Calculated properties

When a neutral missing S atom (v_S) (site 4 of 4) in a sheet of scandium thiophosphate (supercell size: 36 atoms) is calculated with PBEsol (remark: doubtful), the EA is 4.62 eV. When Ba incorporated on the Y sublattice (Ba_Y) in orthorhombic perovskite YGaO3 (1/8 substitution) is calculated with PBEsol, the net μ_spin per cell is 1 Bohr magnetons and the largest atomic spin magnetic moment is 0.190 Bohr magnetons. We ran optB86b-vdW on a thin film exposing the (10-11) face of Ag-Cu-Sn compound AgCu2Sn4 (about 7 Å thick, orientation given in the ordered crystal's axes, with bismuth in place of the outermost tin) and found that its theoretical VBM–CBM gap is 0.00 eV. We ran HSE06 on Li2CaI4 (lithium calcium iodide) (space group No. 12) and found that its volume is 37.4 Å3/atom. When a sheet of AgP2F12 (space group P-1) (1 layer) is calculated with vdW-DF-cx, the energy of cleavage is 0.36 J/m². Experimentally, UAs (Fm-3m) has an ordered moment of 2.25 μB (for U). We ran r2SCAN on B2 uranium arsenide and found that its density of states within about 0.2 eV of the Fermi energy is 0.854 states/eV per atom, its mean Fermi velocity ⟨v_F⟩ is 1.595 10⁵ m/s, its spin polarization near E_F is 87.58 % and its largest atomic spin magnetic moment is 2.755 Bohr magnetons. When B3AlNAs2P (space group No. 38) is calculated with MACE-MPA-0 (machine-learned potential), the bulk modulus B is 133 GPa. We ran r2SCAN on Ga substituting for In (site 4 of 6) in In6NP3As2 (space group Cm) (8.33% Ga) and found that its theoretical electronic gap between occupied and empty levels is 0.077 eV. We ran r2SCAN on the (111) facet of Ca6Mg2N (calcium magnesium nitride) (space group No. 225) (slab thickness = 5.9 Å) and found that its density of states within about 0.2 eV of the Fermi energy is 1.002 states/eV per atom. When Co4CN (space group No. 43) is calculated with r2SCAN, the density of states within about 0.4 eV of the Fermi energy is 0.904 states/eV per atom and the E_mix (ref. Co2N and Co2C, both Pnnm) is -8.444 meV/atom. When the (110) facet of Sr4CaO5 (strontium calcium oxide) (space group No. 87) (slab thickness = 22.6 Å) is calculated with HSE06, the surface energy is 0.92 J/m². When a neutral missing Al atom (v_Al) (8-fold site) in Ru-Co-Al compound Ru2CoAl3 (space group No. 123) (supercell size: 24 atoms) is calculated with LDA, the density of states within about 0.4 eV of the Fermi energy is 0.836 states/eV per atom. We ran r2SCAN on the (11-20) facet of delafossite ScAgO2 (slab thickness = 8.0 Å) and found that its surface energy is 1.20 J/m². We ran TASK on Se incorporated on the As sublattice (Se_As) (site 2 of 5) in Ga4Al2As5Sb (space group No. 1) (1/10 substitution) and found that its theoretical largest eigenvalue gap in the neighborhood of the Fermi level is 1.347 eV and its theoretical electronic gap between occupied and empty levels is 0.000 eV. When a neutral missing Ti atom (v_Ti) (next to 12 Co, 3 Nb and 1 Ti) in Ti-Nb-Co compound Ti3NbCo8 (space group No. 8) (supercell size: 36 atoms) is calculated with r2SCAN, the largest host-atom relaxation distance is 0.332 angstrom. When a neutral S-on-Au antisite defect (S_Au) in AuCu2AlS4 (gold copper aluminum sulfide) (space group No. 121) (vs. pure elements, 32 atoms/cell) is calculated with PBEsol, the formation enthalpy is 1.18 eV.